We ran DFT-PBEsol on the (010) surface of Sr2PdAuIn4 [Amm2] (9.1 Å film) and found that its theoretical energy gap is 0.00 eV. We ran DFT-r2SCAN on the (001) surface of rock-salt uranium monoantimonide (9.1 Å film) (remark: doubtful: the cell isn't fully relaxed) and found that its workfunction is 3.59 eV. We ran DFT-HSE06 on the (001) surface of orthorhombic GdVO3 [Pnma, orthorhombic] (10.5 Å film) (remark: not the ground state; doubtful: it includes the strain energy of another functional's geometry) and found that its E_surf is 1.43 J m⁻². We ran DFT-HSE06 on tetragonal NaAlI4 (sodium aluminum iodide) [I-4, tetragonal] and found that its V/N is 49.7 Å³/atom. As measured, NaAlI4 (Pnma) has a volume of 41.29 Å³/atom (diffraction). When orthorhombic Ag2BiO3 [Pnn2, orthorhombic] is calculated with DFT (LDA) (remark: doubtful: it includes the strain energy of another functional's geometry), the formation enthalpy is -0.74 eV/atom. When a neutral Pt vacancy in tetragonal BaPtIn3 [P4/nmm, tetragonal] (30-atom cell) is calculated with rMS-RPBEl, the density of states within about 0.4 eV of the Fermi energy is 0.487 states/eV per atom. We ran DFT-HSE06 on GeO2 [C2/m] and found that its formation enthalpy is -1.65 eV/atom. In experiments on GeO2 (phase not stated), the formation enthalpy is -580 kJ/mol (298 K). We ran AM05 on IrPdCuGa [F-43m] and found that its density of states within about 0.4 eV of the Fermi energy is 0.439 states/eV per atom. We ran r2SCAN+SOC on a neutral Pt vacancy (next to 4 Ge) in NbPtGe [P21/m] (36-atom cell) and found that its density of states within about 0.4 eV of the Fermi energy is 0.541 states/eV per atom. We ran DFT (LDA) on Pt substituting for Ir in Ta3Ir [Pm-3n] (1 in 8) and found that its density of states within about 0.4 eV of the Fermi energy is 0.628 states/eV per atom. We ran DFT-r2SCAN on NaLiO2 [P-6m2] and found that its formation energy referenced to the P-6m2 phases of LiO and NaO is 182.2 meV atom⁻¹. When the (100) surface of orthorhombic BaY2NiO5 [Immm, orthorhombic] (3.7 Å film) is calculated with DFT-PBEsol (remark: not the ground state), the electron affinity is 2.56 eV. We ran DFT-HSE06 on Se substituting for Si in stishovite (SiO2) [P42/mnm] (25% Se) and found that its theoretical max. energy gap near E_F is 3.198 eV and its theoretical HOMO-LUMO gap is 3.198 eV. When undoped SiO2 (P42/mnm) is measured, the optical gap is 8.75 eV (single crystal, 290 K, optical absorption threshold). When the (010) surface of monoclinic Na3ErCl6 [P21/c, monoclinic] (3.6 Å film) is calculated with DFT-HSE06, the max. atomic spin moment m_s is 2.971 Bohr magnetons. When tetragonal Ra2GeO4 [I4/mmm, tetragonal] is calculated with HISS, the theoretical smallest direct gap is 5.008 eV and the directionally averaged hole effective mass (harmonic mean) is 1.252 mₑ. We ran rVV10 on orthorhombic Pt2GeSn [Pmmn, orthorhombic] and found that its density of states within about 0.2 eV of the Fermi energy is 0.383 states/eV per atom. When Se-site P in orthorhombic Cu2CdSnS2Se2 [Fmm2, orthorhombic] (1 in 8) is calculated with DFT-r2SCAN, the energy of substitution is 1.01 eV. When In2AuCoSb2 [R-3m] is calculated with PET-OMat-S (machine-learned potential), the V/N is 22.9 Å³/atom. When A15 V3Ge [Pm-3n, cubic] is calculated with vdW-DF-cx, the density of states within about 0.4 eV of the Fermi energy is 1.297 states/eV per atom. We ran MS-PBEl on a neutral Y vacancy in tetragonal Y2HfP3 [I4/mmm, tetragonal] (30-atom cell) and found that its density of states within about 0.4 eV of the Fermi energy is 0.168 states/eV per atom. When neutral antisite Zr on the Pt sublattice (next to 3 Se and 3 Te) in trigonal ZrPt2Se4Te2 [P3m1, trigonal] (36-atom cell, from the pure elements) is calculated with rVV10, the defect formation enthalpy ΔH_f is -1.31 eV. When the (11-20) surface of BeHgZn2S4 [R3m] (9.4 Å film) is calculated with vdW-DF2 (remark: doubtful: it includes the strain energy of another functional's geometry), the E_surf is 0.23 J m⁻². We ran HISS on orthorhombic InGaN2 [Amm2, orthorhombic] and found that its theoretical max. energy gap near E_F is 2.172 eV and its theoretical HOMO-LUMO gap is 2.172 eV. As measured, In0.5Ga0.5N (alloy, wurtzite, P63mc) has a band gap of 1.75 eV (film, 295 K, optical absorption). We ran DFT-HSE06 on Cr substituting for Mo in V5MoFe2 [I4/mmm] (1 in 4) and found that its energy of substitution is 0.66 eV.